Calculated properties

When ZrPdZn2 (space group Imm2) is calculated with N12, the volume per atom is 16.0 Å³/atom. When SrSWO6 (space group P3) is calculated with r²SCAN, the volume per atom is 14.4 Å³/atom. When TiSiTaC3 (space group Imm2) is calculated with r²SCAN, the volume per atom is 10.0 Å³/atom. When GeSiC2 (space group P-4m2) is calculated with r²SCAN, the volume per atom is 11.1 Å³/atom. We ran HSE06 on ZnSiP2 (space group Cm) and found that its volume per atom is 19.2 Å³/atom. When Zn2TiO4 (zinc orthotitanate) (space group C2/m) is calculated with MACE-MPA-0 (machine-learned potential), the volume per atom is 12.1 Å³/atom. Experiment gives Zn2TiO4 (P4322) a volume of 10.81 Å³/atom (diffraction). When YScP2 (space group R-3m) is calculated with SCAN+rVV10, the volume per atom is 20.6 Å³/atom. We ran GGA-PBEsol on Ti6CO2 (space group P-31m) and found that its volume per atom is 12.1 Å³/atom. When TaNbCo3Cu (space group R3m) is calculated with LDA, the volume per atom is 12.2 Å³/atom. When HfScPdAu3 (space group Imm2) is calculated with HSE06, the volume per atom is 17.9 Å³/atom. We ran HSE06 on Pd5SnP (space group P4/mmm) and found that its volume per atom is 15.5 Å³/atom. We ran r²SCAN on InGaSe3 (space group P63/mmc) and found that its volume per atom is 24.9 Å³/atom. We ran HSE06 on Ba5SrS2Se4 (space group C2/m) and found that its volume per atom is 34.3 Å³/atom. We ran r²SCAN on MgAlInS4 (space group P222) and found that its volume per atom is 23.6 Å³/atom. When In2Sb2SeSTe4 (space group Cm) is calculated with rVV10, the volume per atom is 31.0 Å³/atom. We ran r²SCAN on CGe2Si5 (space group P3m1) and found that its volume per atom is 18.5 Å³/atom. We ran r²SCAN on TaRu3Ge2 (space group P4/mmm) and found that its volume per atom is 14.3 Å³/atom. We ran PET-MAD-S 1.6 (machine-learned potential) on AuAlS2 (space group R-3m) (-1% biaxial strain parallel to (0001)) and found that its volume per atom is 19.1 Å³/atom. When LiFeTi2O6 (space group R3) is calculated with GGA-PBEsol (remark: not the ground state), the volume per atom is 10.0 Å³/atom. When Hf2CrN (space group Immm) is calculated with GGA-PBEsol, the volume per atom is 14.8 Å³/atom. When SnSi5C2 (space group Amm2) is calculated with mBEEF, the volume per atom is 15.6 Å³/atom. We ran HSE06 on LuPt2Al3 (space group P6/mmm) and found that its volume per atom is 17.1 Å³/atom. When Hg3STe2 (space group C2) is calculated with PET-MAD-S 1.6 (machine-learned potential), the volume per atom is 31.0 Å³/atom. When CoPt3Al4 (space group R3) is calculated with r²SCAN-L, the volume per atom is 14.1 Å³/atom.